| formula | symmetry | case | method | remark | result | experiment |
|---|---|---|---|---|---|---|
| tungsten silicide | P6₄22 | with the lattice vectors of MnSi₂ | DFT-r2SCAN | without LO-TO splitting | highest phonon wavenumber at q = 0 (without LO–TO splitting) 526 cm-1 | WSi2 (I4/mmm): highest zone-centre phonon = 450 cm⁻¹ (film, Raman scattering) |
| AgCuNiSnTe4 | I-4 | - | MACE-MPA-0 (machine-learned potential) | - | bulk modulus B 46 GPa | - |
| CsRb2LuI6 | R3 | - | PET-MAD-S 1.6+D3(BJ) (machine-learned potential) | - | bulk modulus B 10 GPa | - |
| AlHfC₂ | P4/mmm | - | DFT (LDA) | - | mean density of states in a window of roughly ±0.2 eV centred on EF 0.590 states/eV per atom; mean carrier speed at the Fermi energy 4.441 10⁵ m/s; Voigt–Reuss–Hill shear modulus 119.0 GPa; Hill Young's modulus EH 302.8 GPa; c11 405.3 GPa; c12 161.0 GPa | - |
| CdI2-type nickel(IV) oxide | - | uniaxial strain ∥ [1-100]: +0.75% | r2SCAN+D3(BJ) | - | computed direct gap Eg,dir 1.363 eV | - |
| titanium(III) nitride | P6₃/mmc | P63/mmc symmetry prior to optimization | DFT-PBEsol | - | 300 K lattice-scattering resistivity in the basal plane 23.45 μΩ cm; phonon-limited electrical resistivity ρc at 300 K 11.45 μΩ cm; electron-phonon coupling constant λ 0.698; mean free path of electrons at 300 K 5.429 nm | TiN (Fm-3m): resistivity = 21.7 μΩ cm (bulk); TiN (face-centred cubic, Fm-3m): resistivity = 21.7 μΩ cm |
| ReK₂RbO₄ | I-4 | +1.6% (001) biaxial strain | LC-ωPBE | - | lowest optical phonon frequency at Γ (imaginary shown as negative) 78.32 cm-1 | - |
| Co₄Ca₂B₄ON | Cmmm | uniaxial strain ∥ [100]: +1.2% | CHGNet 0.3.0 (machine-learned potential) | - | energy difference ΔE with respect to the unstrained lattice 0.596 meV atom⁻¹; σ_uniaxial (tensile > 0) 1.497 GPa | - |
| Ag₃Na₃Sb₂ | R-3m | uniaxial strain ∥ [0001]: -1% | DFT-HSE06 | - | lowest optical phonon frequency at Γ (imaginary shown as negative) 41.73 cm-1 | - |
| Al₄IrCoTi₄ | P-1 | - | DFT-PBEsol | doubtful: it relaxed to a cell whose proportions differ from the given one's by over 8% | mixing energy relative to Ti₂CoAl₂ and Ti₂IrAl₂ in the C2/m structure 1.388 meV atom⁻¹; polycrystalline Poisson's ratio ν (Hill average) 0.304; longitudinal sound speed in the polycrystalline material 5.972 km s⁻¹; speed of sound (shear waves, polycrystal) 3.167 km s⁻¹; elastic Debye temperature θD 429.8 K | - |
| NbV2C | Cmcm | - | DFT-HSE06 | - | bulk modulus B 272 GPa | - |
| yttrium monocarbide | R-3m | with the lattice vectors of YB | DFT-r2SCAN | without LO-TO splitting | highest phonon wavenumber at q = 0 (without LO–TO splitting) 472 cm-1 | - |
| GaAlSSe2 | Cc | -1.5% biaxial strain in the (001) plane | DFT-HSE06 | - | computed bandgap energy 3.27 eV | - |
| Al₄Co₆TiZr | I4/mmm | - | DFT-r2SCAN | - | V/N 12.6 Å3/atom | - |
| PtAuBi3 | P21/m | on the lattice of NiAuBi3 | DFT-r2SCAN | - | mean nearest-neighbour distance 2.790 Å; avg. NN distance at the Pt site (9 neighbors) 2.904 Å | - |
| SnPbSc₂O₆ | R3 | (0001) biaxial strain, ε∥ = +3%, ε⊥ = 0 | SevenNet-l3i5 (machine-learned potential) | without LO-TO splitting | highest phonon wavenumber at q = 0 (without LO–TO splitting) 573 cm-1 | - |
| stannite CZGeS | - | -0.5% (001) biaxial strain | DFT-r2SCAN | - | energy difference ΔE with respect to the unstrained lattice 0.292 meV atom⁻¹; mean in-plane stress σ∥ (positive = tensile) -0.514 GPa | - |
| Zn₂CaPCl₃ | Pm | with the lattice vectors of CaZn₂PBr₃ | DFT-r2SCAN | - | mean nearest-neighbour distance 2.412 Å; mean radius of the first coordination shell around the chlorine site 2.603 Å | - |
| CGe₅Si₂ | Pmm2 | - | PET-OMat-S (machine-learned potential) | - | lowest optical phonon frequency at Γ (imaginary shown as negative) 76.48 cm-1 | - |
| ZnCuZr₄ | P4/mmm | with the lattice vectors of Ti₄CuZn | DFT-PBEsol | - | mean density of states in a window of roughly ±0.2 eV centred on EF 0.753 states/eV per atom | - |
| TlO₃Br | R3m | - | DFT-PBEsol | - | V/N 17.4 Å3/atom | - |
| calcium metastannate | Imma | - | DFT-r2SCAN | - | V/N 12.5 Å3/atom | CaSnO3 (Pm-3m): volume = 10.97 Å³/atom (diffraction) |
| InVO₂ | R-3m | - | DFT-r2SCAN | - | length of lattice vector a 2.990 Å; c-axis length 20.09 Å; theoretical density 6.335 g/cm³; mean nearest-neighbour distance 2.088 Å | - |
| GaBP₂ | P-4m2 | uniaxial strain ∥ [001]: -1% | DFT-HSE06 | - | computed bandgap energy 1.29 eV | - |